Computed values

| formula | space group | system | functional | remark | result | measured |
|---|---|---|---|---|---|---|
| In2Cu2SeS3 | C2, #5 | Ag(Cu), 1/8 substitution | LDA | - | calculated gap between filled and empty levels 0.000 eV | - |
| (111) body-centered cubic W surface | - | 7.3 Å thick layer | PBEsol | - | density of states within about 0.2 eV of the Fermi level 0.915 states/eV per atom | - |
| Zn2Mg3O5 | I4/mmm, #139 | Bi(Mg) (site 1 of 2), 1/15 substitution | PET-OMAD-S+D3(BJ) (machine-learned potential) | - | substitution energy 6.63 eV | - |
| GaAlAg2Te4 | I-4, #82 | - | r2SCAN | - | mean electron mass 0.11 electron masses | - |
| NiCoHfSi2 | C2/m, #12 | Co(Hf)^×, 30-atom cell, μi = μi(pure element) | r2SCAN | - | defect formation energy 3.38 eV | - |
| (10-10) SnPt2Li surface | P63/mmc, #194 | 7.8 Å thick layer | PBE | doubtful | density of states within about 0.2 eV of the Fermi level 0.428 states/eV per atom | - |
| GaBNSb | P3m1, #156 | - | vdW-DF-cx | - | density of states within about 0.2 eV of the Fermi level 0.128 states/eV per atom | - |
| ZnMgCl4 | P2/m, #10 | sheet, 1L | PBE+D3(BJ) | - | ionization potential 7.90 eV | - |
| β-Ge3N4 | P63/m | neutral Ge vacancy, 28-atom cell | HSE06 | - | net spin moment of the cell 4 μB; largest spin moment on one atom 0.806 μB | - |
| AlLiO2 | P41212, #92 | - | PET-MAD-S 1.6 (machine-learned potential) | - | volume 10.4 Å³ per atom | volume 10.52 Å³/atom (diffraction) |
| lime (CaO) | - | (110) surface plane, 5.1 Å thick layer | HSE06@PBE | - | ionization potential 4.51 eV | - |
| (11-20) CuAgBr2 surface | P3m1, #156 | 8.3 Å thick layer | PET-OMat-S (machine-learned potential) | - | surface energy 0.02 J/m² | - |